DFT results

Calculations on V2CSn MAX phase in P63/mmc with HISS yield a B0 of 123 GPa.

With r2SCAN, we obtain for WB in I4_1/amd (cell parameters taken from VB) a mean density of states in a window of roughly ±0.2 eV centred on EF of 0.231 states/eV per atom.

Calculations on LiMoOsAl in F-43m ((001)-plane biaxial strain: +1.2%) with PET-OMat-S (machine-learned potential) yield a strain energy Es of 3.084 meV atom⁻¹ and a ⟨σ∥⟩ (tension positive) of 2.957 GPa.

With BEEF-vdW, we obtain for Lu2PtAl3 in R-3m a formation energy per atom of -0.76 eV atom⁻¹.

Calculations on BaZnSi in P-6m2 with r2SCAN yield an average volume per atom of 26.7 Å³/atom. Measurements on BaZnSi (P63/mmc) find a volume of 26.90 Å³/atom (diffraction).

With PBEsol, we obtain for Rb2AuH5 in I4mm ((001)-plane biaxial strain: +2.4%) an average volume per atom of 19.8 Å³/atom.

Calculations on InGa3N3As in Cm with r²SCAN+D3(BJ) yield a mean density of states in a window of roughly ±0.2 eV centred on EF of 0.043 states/eV per atom.

Calculations on Sr4Bi2O in I4/mmm with HSE12+SOC yield an average volume per atom of 31.4 Å³/atom.

Calculations on Cu2CdSiS4 in Pmn21 (-0.75% uniaxial strain along [010]) with PBEsol yield a lowest optical phonon frequency at Γ (imaginary shown as negative) of 48.65 cm-1.

With DD-r²SCANH, we obtain for Cd4Cl3FAt4 in I-42m a calculated minimum direct energy gap of 1.965 eV.

Calculations on Ge3Bi2SeTe5 in R3m with vdW-DF3-opt1 yield a formation energy per atom of -0.14 eV atom⁻¹.

Calculations on RuPt3 in P4/mmm with WC yield a mean density of states in a window of roughly ±0.2 eV centred on EF of 1.347 states/eV per atom.

Calculations on Sr2NiCuAs2 in P-6m2 with AM05 yield a mean density of states in a window of roughly ±0.2 eV centred on EF of 0.473 states/eV per atom.

Calculations on β-GaN ((110)-plane biaxial strain: +2%) with PBEsol yield a calculated bandgap of 1.39 eV. As measured, unstrained GaN (zincblende, F-43m) has a band gap of 3.28 eV.

Calculations on HfNb5C3N3 in P3m1 with MACE-MPA-0 (machine-learned potential) yield a B0 of 327 GPa.

Calculations on WRh3 in P6_3/mmc with PBEsol yield an average volume per atom of 13.9 Å³/atom. Measurements on WRh3 (P63/mmc) find a volume of 14.00 Å³/atom (diffraction).

With TASK, we obtain for Ga2Al3PAs4 in R3m a calculated bandgap of 2.10 eV.

With PET-OMat-S (machine-learned potential), we obtain for Sr2HfS4 in I4/mmm (remark: without LO-TO splitting) an ω_max(Γ) of 375 cm-1.

With MGGAC, we obtain for GeSi5 in Cmc2_1 a calculated bandgap of 1.09 eV.

Calculations on SrCu2GeSi in I4mm with PBEsol yield a mean density of states in a window of roughly ±0.2 eV centred on EF of 0.315 states/eV per atom, a G_VRH of 52.89 GPa, an aggregate Young's modulus Y (VRH) of 132.4 GPa, an elastic stiffness constant C11 of 173.3 GPa, an elastic stiffness constant C12 of 30.04 GPa and an elastic stiffness constant C13 of 59.98 GPa.

With HSE06, we obtain for Cd4HgSe5 in R3m an average volume per atom of 29.1 Å³/atom.

Calculations on GaB3Sb2As2 in Cm (-1% uniaxial strain along [010]) with PBEsol yield a calculated bandgap of 0.00 eV.

With r2SCAN, we obtain for ZrPd6In in P4/mmm a calculated bandgap of 0.00 eV.

Calculations on AuGeTaO5 in C2/c with optB88-vdW (remark: doubtful: it includes the strain energy of another functional's geometry) yield a formation energy per atom of -1.89 eV atom⁻¹.

Calculations on TaPd in P4/nmm (-1.5% biaxial strain in the (001) plane) with LDA yield a mean density of states in a window of roughly ±0.2 eV centred on EF of 0.565 states/eV per atom.

With HSE06+D3(BJ), we obtain for Ta2CSeS in Cm a mean density of states in a window of roughly ±0.4 eV centred on EF of 0.170 states/eV per atom.

Calculations on cubic spinel Ge3N4 (+2% uniaxial deformation along [001], cell otherwise fixed) with GW (G0W0 from HSE06) yield a calculated minimum direct energy gap of 3.454 eV.

With r²SCAN+rVV10, we obtain for Sc3Ni in Immm an average volume per atom of 19.8 Å³/atom.

With MACE-MPA-0 (machine-learned potential), we obtain for MgLaNO in P4/mmm an average volume per atom of 15.0 Å³/atom.

With LDA, we obtain for BaMgYWO6 in Cm (remark: doubtful: it includes the strain energy of another functional's geometry) a formation energy per atom of -3.02 eV atom⁻¹.

With PBEsol, we obtain for InGaAl2P2Sb2 in Pm an aggregate compressional wave velocity VP of 4.883 km/s, an aggregate shear-wave velocity VS of 2.695 km/s and an elastic-constant Debye temperature TD of 303.5 K.

Calculations on Sr3Mg2Cu2As4 in P-3m1 with HSE06 yield a conduction-band effective mass of 0.36 mₑ.